{"formula": "orthorhombic CuMgRbSe2", "sg": "Cmme, No. 67", "xc": "DFT (r2SCAN)", "ρ_calc [g/cc]": 4.045, "⟨dNN⟩ [Å]": 2.586, "lattice parameter a [Å]": 6.414, "lattice parameter b [Å]": 14.38, "lattice constant c [Å]": 5.899, "mean distance d_avg of the 6 nearest atoms from the Rb site [Å]": 3.654}
{"formula": "orthorhombic GaZnTiMg", "sg": "Pmmm, No. 47", "xc": "HSEsol", "calculated band gap [eV]": 0.00}
{"formula": "cubic Pt3V", "sg": "Pm-3m, No. 221", "case": "uniaxially strained by -1% along [111]", "xc": "DFT (r2SCAN)", "atomic volume [A^3/atom]": 14.7, "measured": "unstrained Pt3V (Pm-3m): volume = 14.49 Å³/atom (diffraction)"}
{"formula": "tetragonal CuTiZr2", "sg": "P4/mmm, No. 123", "case": "(100) in-plane biaxial strain of +2%", "xc": "hybrid DFT (HSE06)", "density of electronic states g(E) within roughly 0.2 eV on either side of the Fermi level [states/eV per atom]": 0.556, "average vF [10⁵ m/s]": 3.345, "strain energy [meV per atom]": 8.000, "mean in-plane normal stress in the tension-positive convention [GPa]": 3.563}